{"compound": "Mn2SnF6", "space_group": "P-31m", "method": "HSE", "calculated band-gap energy [eV]": 3.99}
{"compound": "GeS2", "space_group": "Fdd2, orthorhombic", "system": "platinum incorporated on the germanium sublattice (site 2 of 2), on 1 of 12 sublattice sites", "method": "HSE", "mean distance between the dopant and its 4 nearest neighbours [Å]": 2.255, "relative variation of the volume per atom [%]": 5.607}
{"compound": "C", "space_group": "Fd-3m", "method": "r2SCAN-L", "mean atomic volume [Å³ per atom]": 5.7, "experiment": "volume = 5.67 Å³/atom (323 K, diffraction)"}
{"compound": "Ti3Cu", "space_group": "P4/mmm", "system": "(110) surface, 8.1 Å film", "method": "HSE", "density of states within about 0.2 eV of the Fermi energy [states/eV per atom]": 0.942}
{"compound": "Fe5Si", "space_group": "P-3m1", "method": "GGA-PBEsol", "density of states within about 0.2 eV of the Fermi energy [states/eV per atom]": 0.800, "spin polarisation near the Fermi level [%]": -12.68, "Voigt–Reuss–Hill shear modulus [GPa]": 99.36, "Young's modulus E in the Hill approximation [GPa]": 260.8, "elastic constant C11 [GPa]": 404.0, "elastic constant C12 [GPa]": 152.8}
{"compound": "Ru5Rh", "space_group": "R32", "method": "r²SCAN", "a-axis lattice constant [Å]": 4.683, "c [Å]": 12.81}
{"compound": "InSiTe3", "space_group": "P-31m", "system": "Mo substituting for Te, 1 in 18", "method": "r2SCAN+rVV10", "c [Å]": 7.220, "average nearest-neighbor distance at the doped site [Å]": 2.639, "relative variation of the volume per atom [%]": -1.142}
{"compound": "La2Rh3Zn", "space_group": "R-3m, rhombohedral", "system": "copper incorporated on the zinc sublattice, on 1 of 4 sublattice sites", "method": "r2SCAN+SOC", "substitution energy [eV]": 0.66}
{"compound": "In3Ga2PAs4", "space_group": "Cm, monoclinic", "method": "HSE", "mean atomic volume [Å³ per atom]": 25.6}
{"compound": "moncheite (PtTe2)", "system": "sulfur incorporated on the tellurium sublattice, on 1 of 18 sublattice sites", "method": "vdW-DF-cx", "density of states within about 0.4 eV of the Fermi energy [states/eV per atom]": 0.382}
{"compound": "Mg3Y3Cu2Ga", "space_group": "P-62m, hexagonal", "system": "(10-10) face, 19.3 Å thick", "method": "r2SCAN+D3(BJ)-ATM", "calculated band-gap energy [eV]": 0.00}
{"compound": "Cu6ZnO8", "space_group": "I4/mmm, tetragonal", "method": "HSE", "density of states within about 0.4 eV of the Fermi energy [states/eV per atom]": 0.354}
{"compound": "ZrAuGe2", "space_group": "P4/nmm, tetragonal", "system": "aluminum incorporated on the germanium sublattice (next to 4 Ge and 4 Zr), on 1 of 16 sublattice sites", "method": "GGA-PBEsol", "substitution energy [eV]": 0.07}
{"compound": "perovskite SmRhO3", "method": "r2SCAN-L", "magnetic moment [μB/atom]": 1.00}
{"compound": "Pb5SnS6", "space_group": "C2/m", "system": "(010) surface, 12.5 Å film", "method": "GGA-PBEsol", "ionization potential [eV]": 4.18}
{"compound": "V3Cr2Ru", "space_group": "P4/mmm, tetragonal", "system": "(110) face, 8.2 Å thick", "method": "HISS", "work function Φ [eV]": 4.69}
{"compound": "ThNCl", "space_group": "P4/nmm, tetragonal", "system": "(101) face, 10.5 Å thick", "method": "GGA-PBEsol", "calculated minimum direct band gap [eV]": 3.024}
{"compound": "Hf3Ge2", "space_group": "P4/mbm, tetragonal", "system": "(101) face, 9.7 Å thick", "method": "r²SCAN", "density of states within about 0.2 eV of the Fermi energy [states/eV per atom]": 0.743}
{"compound": "Pt9Cu2Ga", "space_group": "P4/mmm, tetragonal", "system": "neutral platinum vacancy (site 1 of 4), calculated in a cell of 48 atoms", "method": "r²SCAN", "mean outward displacement of first-shell atoms from the defect site [Å]": -0.075, "largest displacement magnitude among host-lattice atoms [Å]": 0.079}
{"compound": "Ga2TeSe", "system": "neutral gallium on the tellurium site in a sheet, 32-atom cell, μi = μi(pure element)", "method": "GGA-PBEsol", "energy of formation [eV]": 2.26}
{"compound": "BaBi2O6", "space_group": "P-31m, trigonal", "method": "MACE-MPA-0 (machine-learned potential)", "remark": "without LO-TO splitting", "top zone-centre optical mode [cm-1]": 580}
{"compound": "Mg4Ga2N", "space_group": "I41/amd", "method": "GGA-PBEsol", "softest optical mode frequency at q = 0 (negative if unstable) [cm-1]": 82.44}
{"compound": "CdHg2Te3", "space_group": "P3m1", "system": "neutral Li interstitial, 36-atom cell, from the pure elements", "method": "r2SCAN+D3(BJ)", "remark": "doubtful: it includes the strain energy of another functional's geometry", "energy of formation [eV]": -0.82}
{"compound": "In2BP3", "space_group": "I-4m2, tetragonal", "system": "(100) face, 7.5 Å thick", "method": "sX-LDA", "conduction band minimum below the vacuum level [eV]": 4.65}